At the DFT-r2SCAN level, CuSbSn (space group F-43m, no. 216) shows a V/N of 23 Å3/atom.

According to DFT-HSE06, L10 IrMn (space group P4/mmm) (+2.25% uniaxial strain along [001]) has a V/N of 15 Å3/atom. As measured, unstrained IrMn (P4/mmm) has a volume of 13.53 Å³/atom (diffraction).

According to DFT-PBEsol, Sc3PtZn2 intermetallic (space group P-3m1, no. 164) has a V/N of 18 Å3/atom.

At the DFT-HSE06 level, trigonal BaSi2 (+1.5% biaxial strain in the (0001) plane) shows a V/N of 26 Å3/atom. As measured, unstrained BaSi2 (P-3m1) has a volume of 25.20 Å³/atom (diffraction).